DFT results

Crystal; Space group; System; Theory; Remark; Highest Γ-point phonon frequency [cm^-1]; experimental value
Sb4S3SeTe2; R3m; -; PET-MAD-S 1.6+D3(BJ) (machine-learned potential); without LO-TO splitting; 264; -
Gd₆O₁₂Te; R3̄, no. 148; -; HSE06; without LO-TO splitting; 706; -
Ag₅Sn; R32, no. 155; ε_biax = +1.2% in the (101̄0) plane; r2SCAN; without LO-TO splitting; 148; -
Al₂AsSb; P4̄m2, no. 115; -; PET-OMAD-S (machine-learned potential); without LO-TO splitting; 349; -
Ca₂NbO₄; I4/mmm, no. 139; -; HSE06; without LO-TO splitting; 671; -
CuPdSc₂; Fm3̄m, no. 225; in the PdCuAl₂ lattice; PET-OMAD-S (machine-learned potential); without LO-TO splitting; 325; -
AlBaGaSe₄; Ama2, no. 40; +1.5% strain applied along the [001] axis; PBEsol; without LO-TO splitting; 379; -
2H delafossite silver aluminum oxide; -; uniaxially strained by +3% along [0001], zero transverse strain; PBEsol+D3(BJ); without LO-TO splitting; 769; unstrained AgAlO2 (3-layer polytype, R-3m): highest zone-centre phonon = 711 cm⁻¹ (powder, Raman)
As₂HfIr₂Zr; P4̄m2, no. 115; -; r2SCAN; without LO-TO splitting; 244; -
Hf₃O₈Sr₂; C2/m, no. 12; pressurized to 1.5 GPa; r2SCAN; without LO-TO splitting; 669; -
GaIn₂N₃; P3̄m1, no. 164; -; r2SCAN; without LO-TO splitting; 585; -
Cd2GeSiAs4; I-4; at 1.5 GPa; r2SCAN; without LO-TO splitting; 387; -
Ag₂Au₃Sn; R32, no. 155; -; PET-OMat-S (machine-learned potential); without LO-TO splitting; 139; -
HfO₃Zn; Pnma, no. 62; -; r2SCAN; "doubtful: two programs disagree under PBEsol; without LO-TO splitting"; 751; -
In2PbBr2I2; C2/m; +0.8% biaxial strain in the (100) plane; PBEsol; without LO-TO splitting; 115; -
AlGa₇S₈; P3m1, no. 156; -; rVV10; without LO-TO splitting; 436; -